{"formula": "WMoN2", "sg": "P63/mmc", "xc": "WC", "near-Fermi-level density of states (DOS, window half-width ≈ 0.2 eV) [states/eV per atom]": 0.358}
{"formula": "CHf2N", "sg": "P4/mmm", "xc": "GGA-PBEsol", "near-Fermi-level density of states (DOS, window half-width ≈ 0.2 eV) [states/eV per atom]": 0.216, "Fermi velocity averaged over the Fermi surface [10⁵ m/s]": 9.057}
{"formula": "Ge2LaPd2", "sg": "I4/mmm", "case": "-4.5% uniaxial deformation along [001]", "xc": "DFT-LDA", "near-Fermi-level density of states (DOS, window half-width ≈ 0.2 eV) [states/eV per atom]": 0.502}
{"formula": "ordered Ba0.5Sr0.5NbO3", "sg": "Fm-3m", "case": "(001)-plane biaxial strain: +1.5%", "xc": "r²SCAN", "near-Fermi-level density of states (DOS, window half-width ≈ 0.2 eV) [states/eV per atom]": 0.262, "strain energy [meV atom⁻¹]": 6.960, "average of the two in-plane principal stresses (tension taken as positive) [GPa]": 5.424}
{"formula": "CoMgO4Pt2", "sg": "P2/m", "xc": "DFT-LDA", "remark": "doubtful: the average over energy may be far from the value at the Fermi level itself, and can even change the other way", "near-Fermi-level density of states (DOS, window half-width ≈ 0.2 eV) [states/eV per atom]": 0.614}
{"formula": "Cr2N3Zr", "sg": "P-3m1", "xc": "GGA-PBEsol", "near-Fermi-level density of states (DOS, window half-width ≈ 0.2 eV) [states/eV per atom]": 0.377, "spin polarisation near the Fermi level [%]": 18.13}
{"formula": "Co2SiGe", "sg": "P4/mmm", "case": "-1% uniaxial strain along [110]", "xc": "GGA-PBEsol", "near-Fermi-level density of states (DOS, window half-width ≈ 0.2 eV) [states/eV per atom]": 0.770, "Fermi velocity averaged over the Fermi surface [10⁵ m/s]": 3.063, "spin polarisation near the Fermi level [%]": -45.56, "highest spin moment of any atom [μ_B]": 0.573}
{"formula": "alpha-Fe", "xc": "GGA-PBEsol", "near-Fermi-level density of states (DOS, window half-width ≈ 0.2 eV) [states/eV per atom]": 0.938, "Fermi velocity averaged over the Fermi surface [10⁵ m/s]": 4.179, "spin polarisation near the Fermi level [%]": 45.52, "Voigt–Reuss–Hill shear modulus [GPa]": 106.2, "polycrystalline Young's modulus (Hill) [GPa]": 275.9, "stiffness matrix element C11 [GPa]": 331.8, "observed": "shear modulus = 83 GPa (bcc), Young's modulus = 210 GPa (α, 293 K), C11 = 237 GPa (α, bcc, single crystal, 298 K)"}
{"formula": "Co", "sg": "Fm-3m", "xc": "GGA-PBEsol", "near-Fermi-level density of states (DOS, window half-width ≈ 0.2 eV) [states/eV per atom]": 1.139, "Fermi velocity averaged over the Fermi surface [10⁵ m/s]": 3.766, "spin polarisation near the Fermi level [%]": -74.10, "highest spin moment of any atom [μ_B]": 1.631, "observed": "Co (cubic close-packed (fcc), nanocrystalline, Fm-3m): ordered moment = 1.8 μB (film, 21.6 nm, for Co, 300 K, SQUID magnetometry)"}
{"formula": "AsBrTa", "sg": "R3m", "case": "at p = 1 GPa", "xc": "optB88-vdW", "near-Fermi-level density of states (DOS, window half-width ≈ 0.2 eV) [states/eV per atom]": 0.555}
{"formula": "B2 AuZn", "sg": "Pm-3m", "case": "at 15 GPa", "xc": "DFT-LDA", "near-Fermi-level density of states (DOS, window half-width ≈ 0.2 eV) [states/eV per atom]": 0.226, "Fermi velocity averaged over the Fermi surface [10⁵ m/s]": 14.72, "intraband plasma frequency ωp (isotropic average) [eV]": 10.05, "orientationally averaged ρλ figure of merit [10⁻¹⁶ Ω m²]": 7.704}
{"formula": "C2Hf4N3Zr", "sg": "Imm2", "case": "(001)-plane biaxial strain: -1%", "xc": "TPSS", "near-Fermi-level density of states (DOS, window half-width ≈ 0.2 eV) [states/eV per atom]": 0.264}
{"formula": "MoSe4V", "sg": "Cmmm", "xc": "GGA-PBE", "near-Fermi-level density of states (DOS, window half-width ≈ 0.2 eV) [states/eV per atom]": 0.878, "spin polarisation near the Fermi level [%]": 11.52, "highest spin moment of any atom [μ_B]": 0.481}
{"formula": "Ca2FeO3Cl", "case": "sheet", "xc": "r²SCAN", "near-Fermi-level density of states (DOS, window half-width ≈ 0.2 eV) [states/eV per atom]": 0.103, "spin polarisation near the Fermi level [%]": -37.37, "highest spin moment of any atom [μ_B]": 3.911}
{"formula": "AgSbSe2", "sg": "R-3m", "case": "keeping the AgAsSe2 lattice", "xc": "GGA-PBEsol", "near-Fermi-level density of states (DOS, window half-width ≈ 0.2 eV) [states/eV per atom]": 0.200, "Fermi velocity averaged over the Fermi surface [10⁵ m/s]": 6.268}
{"formula": "MnNiP", "sg": "P-62m", "case": "+2.4% biaxial strain in the (10-10) plane", "xc": "GGA-PBEsol", "near-Fermi-level density of states (DOS, window half-width ≈ 0.2 eV) [states/eV per atom]": 0.603, "spin polarisation near the Fermi level [%]": -57.40, "highest spin moment of any atom [μ_B]": 2.372, "average of the two in-plane principal stresses (tension taken as positive) [GPa]": 7.102}